First-principles data

YNbIr2Sb2 in Pmn21 by mBEEF => harmonic average of the effective mass of holes over crystal directions 0.754 m₀
MoMnAs in P4/nmm by PBEsol+DMFT => largest persistent d-electron local moment in the paramagnet 0.259 Bohr magnetons, largest unscreened (instantaneous) d-shell local moment 1.978 Bohr magnetons, quasi-particle mass in units of the bare band mass 1.286
CH₃Cl₃Sn in No. 62, P = 4 GPa by rVV10 => volume 16 Å³ per atom [experimental value: CH3Cl3Sn (Pnma) at ambient pressure: volume 20.38 Å³/atom (293 K, diffraction)]
TlH₂N in No. 11, +1.5% biaxial strain parallel to (001), zero out-of-plane strain by vdW-DF2 (remark: doubtful: a control may not isolate what it is meant to, or may not be quite as described) => electron effective mass m* 0.36 m₀